Calculated properties

boron monosulfide (Fmm2) was studied in r2SCAN+rVV10, where its calculated direct band gap equals 3.424 eV.

Ti2Pt2GeSn (R3m) was studied in r²SCAN, where its average volume per atom equals 18.7 Å3/atom.

Within MS-PBEl, Ru2La2GeSi (P4mm) (pressure: 4 GPa) is found to have an average volume per atom of 20.6 Å3/atom.

Sc3RhNi2 (P4/mmm) was studied in MACE-MPA-0 (machine-learned potential), where its bulk modulus B0 equals 115 GPa.

Experimentally, unstrained Y2Ge2O7 (P43212) has a volume of 13.01 Å³/atom (295 K, diffraction). Within LDA, Y2Ge2O7 (C2/m) (+1% biaxial strain in the (001) plane) is found to have an average volume per atom of 13.5 Å3/atom.

NiPtSe4 (P2/m) was studied in r2SCAN+D3(BJ) (remark: without LO-TO splitting), where its ω_max(Γ) equals 268 cm-1.

Within r²SCAN, ScIn3BN5 (R3m) is found to have a formation energy of -0.27 eV atom⁻¹.

Within PBEsol+D3(BJ), KHI2 (I4/mcm) is found to have a calculated direct band gap of 3.864 eV.

Within HSE, thortveitite-type scandium digermanate (+1.5% isotropic strain within the (100) plane) (remark: without LO-TO splitting) is found to have an ω_max(Γ) of 1030 cm-1.

Within SevenNet-l3i5 (machine-learned potential), tungsten digermanide (I4/mmm) (-1% isotropic strain within the (001) plane) is found to have a lowest zone-centre optic mode frequency (negative when imaginary) of 131.9 cm-1.

ZnMoNbTi (P4mm) was studied in r2SCAN+rVV10, where its near-Fermi-level density of states (DOS, window half-width ≈ 0.2 eV) equals 0.819 states/eV per atom and its mean Fermi speed equals 2.859 10⁵ m/s.

Within AFQMC, Al2InPAs2 (Cm) is found to have an E_coh per atom of 3.766 eV atom⁻¹.

Within HSE06+D3(BJ), ReTiS2Te2 (P3m1) (remark: without LO-TO splitting) is found to have an ω_max(Γ) of 410 cm-1.

Al2PSb (P3m1) (+3% isotropic strain within the (0001) plane) was studied in HSE, where its calculated direct band gap equals 0.713 eV, its strain energy Es equals 19.92 meV atom⁻¹ and its mean in-plane stress σ∥ (positive = tensile) equals 4.149 GPa.

Within GGA-PBEsol, ZnCd2O3 (Cc) is found to have an average volume per atom of 14.5 Å3/atom.

Within PET-OMAD-S (machine-learned potential), Ni5Zr (Cmmm) is found to have a lowest zone-centre optic mode frequency (negative when imaginary) of 136.6 cm-1.